Static dielectric constant: calculated and measured

### strontianite (SrCO3) (Pnma)
| source | value | notes |
|---|---|---|
| expt. | 8.85 | - |
| expt. | 8.9 | - |
| PBEsol | 7.685 | calculated |
| r²SCAN | 7.11 | calculated |

### α-GeS
| source | value | notes |
|---|---|---|
| expt. | 25.1 | along c |
| HSE06 | 15.5 | calculated |
| r²SCAN | 15.1 | calculated |
| PBEsol | 31.1 | calculated |

### tetragonal KN3 (I4/mcm)
| source | value | notes |
|---|---|---|
| expt. | 6.9 | - |
| r²SCAN | 5.225 | calculated |
| PBE0 | 5.96 | calculated |
| LDA | 5.18 | calculated |

### cinnabar (HgS)
| source | value | notes |
|---|---|---|
| expt. | 20 | cinnabar, at 1 MHz |
| r²SCAN+rVV10 | 16.9 | calculated |
| r²SCAN | 13.26 | calculated |
| r²SCAN and r²SCAN+rVV10 | 16.9 | calculated |

### alpha-Zn2V2O7 (C2/c)
| source | value | notes |
|---|---|---|
| expt. | 9.67 | polycrystal, microwave dielectric measurement |
| PBEsol | 9.893 | calculated |
| r²SCAN | 9.429 | calculated |
| HSE06 | 9.5 | calculated |

### 2H-PbI2
| source | value | notes |
|---|---|---|
| expt. | 20.8 | at 0.5 to 1 MHz |
| PBE+D3(BJ) | 16.57 | calculated |
| r²SCAN+rVV10 | 16.6 | calculated |

### NaNO2 (Imm2)
| source | value | notes |
|---|---|---|
| expt. | 8 | - |
| r²SCAN | 4.5 | calculated |
| PBEsol | 4.978 | calculated |
| PBE | 5.255 | calculated |

### orthorhombic perovskite PbZrO3 (Pbam)
| source | value | notes |
|---|---|---|
| expt. | 200 | - |
| expt. | 110 | antiferroelectric |
| expt. | 80 | ceramic, 298 K, small alternating voltage |
| expt. | 55 | polycrystal, 98% dense, 10 K, infrared reflectivity fit and submillimetre transmission |
| r²SCAN | 99.7 | calculated |
| HSE06 | 113.7 | calculated |
| r²SCANh | 99.5 | calculated |